DFT results

PBE gives zirconium silicon sulfide in P4/nmm, #129 (+0.8% uniaxial strain parallel to [100]) a V/N of 17.2 Å3/atom. In experiments on unstrained ZrSiS (P4/nmm), the volume is 16.95 Å³/atom (diffraction).
PBE predicts that tin in Ia-3, #206 has a V/N of 33.0 Å3/atom. When Sn (I41/amd) is measured, the volume is 27.06 Å³/atom (298 K, diffraction).
PBEsol gives bcc Fe in Im-3m a V/N of 10.8 Å3/atom. Experiment gives it a volume of 11.73 Å³/atom (diffraction).
PET-MAD-S 1.6+D3(BJ) (machine-learned potential) predicts that Hf2 S4 Se2 Zr1 in P3m1, #156 (-1% isotropic strain within the (0001) plane) has a V/N of 23.1 Å3/atom.
MACE-MPA-0 (machine-learned potential) gives MgZn2O3 in Imm2 (at 20 GPa) a V/N of 10.9 Å3/atom.
PBEsol predicts that Al1 As5 Ga6 P2 in R3m, #160 (-1% uniaxial strain parallel to [0001]) has a V/N of 21.8 Å3/atom.
PBE gives In2 La1 Ni9 in P4/mbm, #127 a V/N of 14.0 Å3/atom.
EAM (force field) predicts that Co1 Fe1 Ni1 in I4mm, #107 has a V/N of 11.2 Å3/atom.
PET-OMat-S (machine-learned potential) predicts that NbAl3 in Cmmm has a V/N of 16.6 Å3/atom.
LAK predicts that cubic perovskite RbMnF3 in Pm-3m has a V/N of 15.1 Å3/atom.
r²SCAN gives Pb3CdSn2S6 in Cmmm (+1.5% biaxial strain in the (100) plane) a V/N of 25.7 Å3/atom.
SevenNet-l3i5 (machine-learned potential) predicts that PbSn4S5 in I4/mmm has a V/N of 25.4 Å3/atom.